Relaxed structures from a DFT study of interstitial P in Bi2Te3 (R-3m)

They can include metastable forms and reference structures, such as a clean host or a free molecule. Learned potentials proposed many of the starting structures, and made any amorphous part.

A periodic cell (Bi20PTe30, charge -1), relaxed in DD-RSH-CAM:
51
Lattice="-10.9873 3.8061 0 -2.1975 6.3435 -10.4599 -2.1975 -8.8809 -10.4599" pbc="T T T"
Bi -8.754 -0.011 -18.866
Bi -13.194 -0.089 -18.844
Te -6.595 -1.374 -17.095
Te -10.921 -1.238 -17.089
Te -13.235 2.47 -17.123
Te -8.769 -2.507 -14.287
Te -4.416 -2.516 -14.328
Te -11.033 1.319 -14.333
Te -6.693 1.373 -14.35
Te -13.24 5.151 -14.342
Te -13.158 -2.446 -14.213
Bi -4.467 0.05 -12.635
Bi -8.861 0.053 -12.551
Bi -11.054 3.837 -12.618
Bi -6.631 3.823 -12.577
Bi -10.951 -3.804 -12.504
Bi -6.601 -3.815 -12.55
Bi -13.232 0.027 -12.545
Bi -13.151 7.591 -12.458
Te -11.036 -1.37 -10.589
Te -2.34 -1.235 -10.605
Te -4.527 2.555 -10.596
Te -4.4 -5.048 -10.469
Te -6.665 -1.244 -10.513
Te -8.918 2.585 -10.543
Te -13.136 10.071 -10.47
Te -8.773 -5.101 -10.441
Te -10.976 6.274 -10.411
Te -6.496 6.329 -10.371
Bi -11.149 1.161 -8.606
Bi -4.5 -2.56 -8.479
Bi -2.351 1.114 -8.521
Bi -6.736 1.27 -8.467
Bi -2.256 -6.45 -8.401
Bi -8.858 -2.552 -8.441
Bi -4.341 4.978 -8.366
Bi -8.709 5.124 -8.274
P -12.26 2.992 -7.016
Te -2.294 -3.948 -6.79
Te -8.976 0.022 -6.755
Te -4.621 -0.006 -6.757
Te -6.673 -3.802 -6.688
Te -2.157 3.619 -6.653
Te -6.539 3.732 -6.644
Te -10.414 4.187 -6.006
Te -6.655 -1.205 -3.872
Te -4.358 2.522 -3.754
Te -2.124 -1.199 -3.719
Te -8.65 2.441 -3.703
Bi -6.572 1.194 -1.987
Bi -2.175 1.253 -1.994

A periodic cell (Bi20PTe30, charge -3), relaxed in DD-RSH-CAM:
51
Lattice="-10.9873 3.8061 0 -2.1975 6.3435 -10.4599 -2.1975 -8.8809 -10.4599" pbc="T T T"
Bi -13.062 -0.15 -18.765
Bi -8.813 -0.049 -18.805
Te -13.23 2.546 -17.157
Te -6.537 -1.339 -17.071
Te -10.884 -1.258 -17.049
Te -11.133 1.342 -14.478
Te -6.74 1.399 -14.451
Te -8.758 -2.681 -14.399
Te -13.345 5.219 -14.355
Te -4.442 -2.505 -14.335
Te -13.114 -2.517 -14.229
Bi -8.967 0.041 -12.776
Bi -4.561 0.088 -12.653
Bi -11.102 3.822 -12.739
Bi -13.278 -0.004 -12.578
Bi -6.67 3.81 -12.615
Bi -10.909 -3.841 -12.503
Bi -6.6 -3.774 -12.508
Bi -13.141 7.526 -12.326
Te -8.999 2.407 -10.852
Te -2.4 -1.153 -10.67
Te -11.052 -1.313 -10.62
Te -6.768 -1.165 -10.6
Te -4.615 2.565 -10.609
Te -4.41 -5.04 -10.508
Te -8.747 -5.103 -10.397
Te -13.075 10.038 -10.406
Te -10.869 6.169 -10.329
Te -6.418 6.267 -10.288
Bi -11.3 1.265 -8.65
Bi -2.245 -6.407 -8.462
Bi -4.608 -2.424 -8.54
Bi -2.376 1.19 -8.485
Bi -6.991 1.655 -8.467
Bi -8.877 -2.438 -8.446
Bi -8.396 4.603 -8.242
Bi -4.25 4.994 -8.237
P -12.266 3.121 -6.955
Te -2.383 -3.883 -6.876
Te -4.688 0.021 -6.828
Te -9.076 0.17 -6.829
Te -6.724 -3.701 -6.716
Te -2.056 3.608 -6.553
Te -6.261 3.782 -6.286
Te -10.195 3.94 -6.01
Te -6.679 -1.147 -3.908
Te -4.298 2.463 -3.663
Te -2.053 -1.263 -3.645
Te -8.595 2.36 -3.557
Bi -6.503 1.145 -1.861
Bi -2.129 1.201 -1.926

A periodic cell (Bi20PTe30, charge +1, net moment 2 μB), relaxed in DD-RSH-CAM:
51
Lattice="-10.9873 3.8061 0 -2.1975 6.3435 -10.4599 -2.1975 -8.8809 -10.4599" pbc="T T T"
Bi -13.178 -0.015 -18.891
Bi -8.76 -0.007 -18.868
Te -10.993 -1.342 -17.176
Te -6.602 -1.322 -17.103
Te -13.198 2.478 -17.136
Te -6.613 1.338 -14.354
Te -8.757 -2.536 -14.342
Te -4.368 -2.474 -14.321
Te -10.984 1.332 -14.332
Te -13.2 5.148 -14.33
Te -13.109 -2.33 -14.183
Bi -6.571 -3.775 -12.578
Bi -8.802 0.004 -12.613
Bi -4.433 0.046 -12.593
Bi -6.708 3.798 -12.605
Bi -11.003 3.853 -12.625
Bi -10.913 -3.807 -12.52
Bi -13.192 0.165 -12.497
Bi -13.195 7.604 -12.52
Te -8.845 2.453 -10.557
Te -4.496 2.583 -10.569
Te -8.755 -5.088 -10.486
Te -4.383 -5.051 -10.477
Te -11.001 -1.341 -10.541
Te -6.611 -1.263 -10.513
Te -2.224 -1.205 -10.523
Te -10.976 6.368 -10.546
Te -6.471 6.366 -10.485
Bi -11.034 1.082 -8.608
Bi -2.331 1.358 -8.582
Bi -8.706 5.108 -8.557
Bi -6.638 1.25 -8.458
Bi -2.203 -6.385 -8.408
Bi -8.789 -2.566 -8.429
Bi -4.42 -2.522 -8.427
Bi -4.363 5.065 -8.373
P -11.054 3.75 -7.831
Te -6.616 -3.832 -6.679
Te -2.232 -3.835 -6.706
Te -8.862 -0.028 -6.736
Te -4.425 -0.007 -6.724
Te -2.175 3.727 -6.662
Te -6.632 3.752 -6.712
Te -10.903 4.01 -5.472
Te -6.596 -1.193 -3.897
Te -2.263 -1.235 -3.752
Te -8.67 2.493 -3.755
Te -4.327 2.589 -3.833
Bi -6.494 1.259 -2.045
Bi -2.156 1.367 -2.041
Te -10.975 3.809 -0.012

A periodic cell (Bi20PTe30, charge +3), relaxed in HSE06 with forces of up to 0.13 eV/Å left:
51
Lattice="-10.9873 3.8061 0 -2.1975 6.3435 -10.4599 -2.1975 -8.8809 -10.4599" pbc="T T T"
Te -15.361 1.261 -20.889
Bi -13.052 0.051 -18.91
Bi -8.684 0.055 -18.772
Te -6.625 -1.325 -17.124
Te -10.954 -1.23 -17.094
Te -13.184 2.492 -17.135
Te -4.38 -2.444 -14.297
Te -10.968 1.367 -14.266
Te -6.607 1.351 -14.32
Te -13.177 5.171 -14.294
Te -13.174 -2.526 -14.189
Te -8.769 -2.499 -14.207
Bi -4.425 0.072 -12.623
Bi -6.681 3.809 -12.597
Bi -10.983 3.894 -12.581
Bi -10.812 -3.972 -12.475
Bi -6.546 -3.7 -12.498
Bi -8.792 0.078 -12.496
Bi -13.214 0.236 -12.522
Bi -13.207 7.642 -12.502
Te -13.197 2.521 -10.586
Te -8.759 -5.054 -10.511
Te -6.593 -1.219 -10.457
Te -8.825 2.561 -10.476
Te -4.425 2.568 -10.496
Te -10.943 6.376 -10.498
Te -4.377 -5.018 -10.435
Te -10.985 -1.255 -10.438
Te -6.607 6.353 -10.381
Bi -2.293 1.283 -8.735
Bi -11.023 1.016 -8.581
Bi -4.591 5.11 -8.539
Bi -2.219 -6.385 -8.362
Bi -8.744 -2.537 -8.412
Bi -4.396 -2.518 -8.38
Bi -6.662 1.29 -8.43
Bi -8.808 5.199 -8.336
Te -4.365 0.04 -6.757
Te -2.122 3.638 -6.81
Te -2.216 -3.856 -6.683
Te -8.843 -0.031 -6.722
Te -11.052 3.828 -6.66
Te -6.648 3.801 -6.686
Te -6.584 -3.788 -6.633
P -1.608 1.534 -5.375
Te -6.56 -1.206 -3.88
Te -8.741 2.554 -3.822
Te -2.191 -1.184 -3.69
Te -4.327 2.655 -3.72
Bi -6.584 1.268 -2.184
Bi -2.18 1.329 -1.864

A periodic cell (Bi20PTe30, charge +3), relaxed in r2SCAN+rVV10 with forces of up to 0.15 eV/Å left:
51
Lattice="-10.9873 3.8061 0 -2.1975 6.3435 -10.4599 -2.1975 -8.8809 -10.4599" pbc="T T T"
Te -15.358 1.264 -20.888
Bi -13.057 0.053 -18.906
Bi -8.693 0.045 -18.771
Te -6.62 -1.334 -17.096
Te -10.961 -1.238 -17.07
Te -13.184 2.495 -17.109
Te -4.371 -2.46 -14.325
Te -10.968 1.361 -14.288
Te -6.606 1.35 -14.339
Te -13.176 5.171 -14.319
Te -13.151 -2.508 -14.193
Te -8.773 -2.492 -14.234
Bi -4.42 0.063 -12.628
Bi -6.689 3.811 -12.593
Bi -10.981 3.893 -12.588
Bi -10.827 -3.958 -12.481
Bi -6.545 -3.697 -12.501
Bi -8.792 0.074 -12.499
Bi -13.205 0.216 -12.519
Bi -13.199 7.639 -12.503
Te -13.198 2.532 -10.578
Te -8.745 -5.057 -10.507
Te -6.592 -1.218 -10.459
Te -8.832 2.563 -10.472
Te -4.435 2.567 -10.504
Te -10.941 6.378 -10.499
Te -4.377 -5.016 -10.431
Te -10.987 -1.267 -10.443
Te -6.614 6.362 -10.394
Bi -2.288 1.281 -8.734
Bi -11.028 1.035 -8.579
Bi -4.571 5.106 -8.529
Bi -2.221 -6.382 -8.354
Bi -8.749 -2.538 -8.412
Bi -4.398 -2.516 -8.379
Bi -6.66 1.294 -8.426
Bi -8.807 5.189 -8.335
Te -2.133 3.669 -6.796
Te -2.215 -3.844 -6.658
Te -8.847 -0.023 -6.701
Te -4.367 0.042 -6.729
Te -11.053 3.799 -6.667
Te -6.638 3.797 -6.659
Te -6.588 -3.793 -6.617
P -1.608 1.526 -5.372
Te -6.563 -1.199 -3.905
Te -8.752 2.556 -3.844
Te -2.197 -1.192 -3.705
Te -4.324 2.66 -3.747
Bi -6.582 1.27 -2.183
Bi -2.177 1.33 -1.862

A periodic cell (Bi20PTe30, charge +3), relaxed in DD-RSH-CAM with forces of up to 0.16 eV/Å left:
51
Lattice="-10.9873 3.8061 0 -2.1975 6.3435 -10.4599 -2.1975 -8.8809 -10.4599" pbc="T T T"
Te -15.357 1.262 -20.889
Bi -13.057 0.05 -18.9
Bi -8.692 0.049 -18.764
Te -6.626 -1.333 -17.096
Te -10.958 -1.237 -17.07
Te -13.185 2.488 -17.105
Te -4.37 -2.446 -14.321
Te -10.966 1.368 -14.292
Te -6.605 1.357 -14.347
Te -13.175 5.177 -14.323
Te -13.16 -2.516 -14.205
Te -8.768 -2.493 -14.237
Bi -4.421 0.071 -12.634
Bi -6.686 3.812 -12.601
Bi -10.982 3.894 -12.595
Bi -10.823 -3.958 -12.486
Bi -6.544 -3.696 -12.507
Bi -8.792 0.076 -12.507
Bi -13.207 0.22 -12.528
Bi -13.199 7.641 -12.51
Te -13.199 2.526 -10.585
Te -8.749 -5.055 -10.511
Te -6.593 -1.219 -10.458
Te -8.83 2.56 -10.475
Te -4.433 2.568 -10.5
Te -10.941 6.378 -10.5
Te -4.377 -5.014 -10.43
Te -10.985 -1.26 -10.437
Te -6.612 6.36 -10.388
Bi -2.289 1.279 -8.73
Bi -11.029 1.031 -8.572
Bi -4.575 5.105 -8.524
Bi -8.749 -2.54 -8.404
Bi -4.398 -2.519 -8.371
Bi -6.66 1.292 -8.42
Bi -2.221 -6.385 -8.349
Bi -8.809 5.19 -8.328
Te -2.13 3.653 -6.792
Te -2.219 -3.856 -6.657
Te -8.849 -0.03 -6.7
Te -4.364 0.039 -6.726
Te -6.645 3.795 -6.661
Te -6.587 -3.795 -6.608
Te -11.055 3.808 -6.65
P -1.623 1.52 -5.368
Te -6.561 -1.2 -3.906
Te -8.745 2.561 -3.844
Te -4.318 2.663 -3.75
Te -2.192 -1.184 -3.708
Bi -6.578 1.271 -2.192
Bi -2.176 1.331 -1.865
